First-principles data

Formula, Space group, Case, Theory, Remark, Result, observed
germanium carbide, P3m1, -1.5% (0001) biaxial strain, HSE06@PBE, -, computed electronic band gap 2.63 eV, -
lutetium oxyselenide, P-3m1, -, vdW-DF-cx, -, volume 16.1 Å³/atom, -
lanthanum yttrium oxide, P-3m1, +3.6% (0001) biaxial strain, r2SCAN meta-GGA, -, low-frequency dielectric constant 32.6, "LaYO3 (Pnma): static permittivity 29 (film, La2O3 and Y2O3 combined 1:1)"
ordered K₀.₅Na₀.₅Cl, P-3m1, "(0001) biaxial strain, ε_∥ = +1.5%, ε_⊥ = 0", DFT-LDA, -, orientationally averaged effective hole mass (harmonic average) 1.254 mₑ; strain energy E_s 1.302 meV per atom; average in-plane stress (tensile positive) 0.855 GPa, -
Al₄N₃P, P-6m2, -, rev-vdW-DF2, -, E_form -0.21 eV per atom, -
In3Ga2Sb5, Cm, -2.4% uniaxial strain along [100], r2SCAN meta-GGA, -, cell parameter a 14.60 Å; lattice constant b 4.530 Å; unit cell dimension c 11.06 Å; mass density 5.642 g/cm3; mean NN distance 2.712 Å; minimum first-shell distance around Ga 2.644 Å, -
Sc2BN3, P4/mmm, -, AM05, -, electronic density of states near the Fermi level (within about 0.4 eV) 0.185 states/eV per atom, -
Ag2SiTeO6, R3, "+3.6% biaxial strain in the (0001) plane, other dimensions held", MACE-MPA-0 (machine-learned potential), -, strain energy E_s 30.18 meV per atom; average in-plane stress (tensile positive) 9.773 GPa, -
GeSi₂O₆, C2, +0.5% (100) biaxial strain, HSE06@PBE, -, computed electronic band gap 6.29 eV, -
Ga₂PN, Ima2, Ima2-type ordering, HSE06 hybrid DFT, doubtful: it includes the strain energy of another functional's geometry, ΔE vs. P-4m2 order 19.06 meV per atom, -
Si7C, P3m1, -, r2SCAN meta-GGA, -, electronic density of states near the Fermi level (within about 0.2 eV) 0.064 states/eV per atom, -
NbZrSr₂O₆, P4/mmm, -, SevenNet-l3i5 (machine-learned potential), -, modulus of rigidity (Hill average) 69.79 GPa; E_VRH 182.0 GPa; ν_VRH 0.304; polycrystalline longitudinal elastic wave velocity v_l 6.824 km/s; aggregate shear-wave velocity V_S 3.622 km/s; elastic Debye temperature θ_D 497.5 K, -
SnAu₂Te₃, Imm2, -, DFT (PBEsol), -, mass density 7.779 g/cm3; mean NN distance 2.710 Å; cell parameter a 4.554 Å; lattice constant b 13.40 Å; unit cell dimension c 6.265 Å; mean distance d_avg of the 4 nearest atoms from the Te site 2.750 Å, -
HfF₂I₂, Cmmm, uniaxial strain ε = +1.6% along [100], PBE+D3(BJ), -, computed electronic band gap 1.50 eV, -
Co₃CsF₁₀, Pma2, -, PBE+U, -, E_form -2.29 eV per atom, -
ditantalum nitride, I4₁/amd, -, PET-MAD-S 1.6 (machine-learned potential), -, volume 13.4 Å³/atom, -
LuLiCs₂Cl₆, R-3m, uniaxial strain ε = +1.2% along [11-20], HSE06@PBE, -, computed electronic band gap 6.81 eV, -
moissanite-6H (silicon carbide), -, uniaxial strain ε = -1.5% along [0001], DFT (PBEsol), -, volume 10.3 Å³/atom, "unstrained SiC (6-layer polytype, P63mc): volume 10.36 Å³/atom (diffraction)"
Ti₃SrBa₂O₉, P-3m1, -, r2SCAN meta-GGA, -, E_form -3.42 eV per atom, -
Al₄CuNi₃, R-3m, -2% (0001) biaxial strain, DFT (PBE), -, electronic density of states near the Fermi level (within about 0.2 eV) 0.331 states/eV per atom, -
PbAg₂GeTe₄, Ama2, -, optB88-vdW, -, effective mass of electrons 0.61 mₑ, -
Mg₂Na₄SeS₃, Fmm2, uniaxial strain ε = +3% along [010], PET-OMat-S (machine-learned potential), -, strain energy E_s 2.764 meV per atom; uniaxial stress σ (positive in tension) 1.155 GPa, -
TiSiC₂, R3m, -, SevenNet-l3i5 (machine-learned potential), -, volume 12.0 Å³/atom, -
CoNiB, Fmmm, -, DFT-LDA, -, computed electronic band gap 0.00 eV, -
"spinel cobalt(II,III) oxide", -, -, MACE-MPA-0 (machine-learned potential), not the ground state, volume 10.2 Å³/atom, "volume 9.43 Å³/atom (301 K, diffraction)"
CaHBO₃, P2₁/c, -, DFT (PBE), doubtful, orientationally averaged effective hole mass (harmonic average) 3.175 mₑ, -
Al₅Cu₃Pt₂, P4/mmm, +1.5% (001) biaxial strain, DFT (PBE), -, (001) out-of-plane strain -1.934 %, -
TiGeSi₂O₈, P3m1, -, r2SCAN meta-GGA, doubtful, effective mass of electrons 4.88 mₑ, -
Fe₃Y, R-3m, "under uniaxial strain of +1.5% in the [0001] direction, other dimensions fixed", DFT (PBEsol), -, magnetic moment per atom 1.23 μB per atom, "unstrained Fe3Y (R-3m): saturation moment per atom 1.33 μB (2 K, SQUID magnetometry)"
ordered Sn₀.₂₅Ge₀.₇₅O₂, Cmmm, -, HSE06@PBE, -, computed electronic band gap 2.57 eV, -
InAlP2, R3m, -2.4% uniaxial strain along [11-20], SevenNet-l3i5 (machine-learned potential), -, strain energy E_s 3.973 meV per atom; uniaxial stress σ (positive in tension) -2.243 GPa, -
ZrW₃Se₈, Pmm2, uniaxial strain ε = +0.5% along [001], PBE+D3(BJ), -, cell parameter a 3.346 Å; lattice constant b 12.68 Å; unit cell dimension c 5.874 Å; mass density 8.489 g/cm3; mean NN distance 2.556 Å; minimum first-shell distance around Se 2.544 Å, -